DFT results

crystal & space group & case & theory & remark & result & observed \\
\hline
rock-salt zirconium nitride & - & +0.8% biaxial strain in the (110) plane & OFR2 & - & V/N 12 A^3/atom & unstrained ZrN (Fm-3m): volume = 11.99 Å³/atom (diffraction) \\
La3Y3Bi3Te2Se & Cm & - & rVV10 & - & N(E) within ~0.4 eV of E$_F$ 0.506 states/eV per atom & - \\
KCd2InSe4 & I-42m & - & hybrid DFT (HSE06) & doubtful: it relaxed to a cell whose proportions differ from the given one's by over 8%; without LO-TO splitting & highest-frequency Γ mode without LO–TO splitting 214 cm-1 & - \\
Ru$_2$TaSi & P4/mmm & - & hybrid DFT (HSE06) & - & calculated energy gap 0.0 eV & - \\
half-Heusler RuZrTe & - & - & WC & - & minimum optical phonon frequency ω$_{min}$ at the Γ point (imaginary modes negative) 189.3 cm-1 & - \\
HfTiO$_4$ (hafnium titanate) & Pmn2$_1$ & - & DFT-PBEsol & - & ΔE$_f$ -3.3 eV/atom & HfTiO4 (orthorhombic alpha-PbO2 type, disordered, Pbcn): formation enthalpy = -2034 kJ/mol (powder, 298 K, oxide-melt solution calorimetry with tabulated oxide enthalpies) \\
KGaS2 & I4/mcm & - & hybrid DFT (HSE06) & - & calculated direct gap E$_g$,dir 4.141 eV & - \\
MoNb$_2$Ta$_3$ & Cmmm & - & MACE-MPA-0 (machine-learned potential) & - & V/N 18 A^3/atom & - \\
zinc-blende strontium oxide & F$\bar{4}$3m & - & mBEEF & - & V/N 22 A^3/atom & SrO (Fm-3m): volume = 17.19 Å³/atom (298 K, diffraction) \\
PtPdSr$_2$Ge$_6$ & Amm2 & - & SevenNet-l3i5 (machine-learned potential) & - & bulk modulus K 69 GPa & - \\
YLi$_5$O$_4$ & C2/m & - & HSE06+BSE & - & exciton binding energy (lowest direct state) 0.831 eV & - \\
Ca3La2 & R-3m & at 6 GPa & DFT (r2SCAN) & - & N(E) within ~0.2 eV of E$_F$ 1.216 states/eV per atom & - \\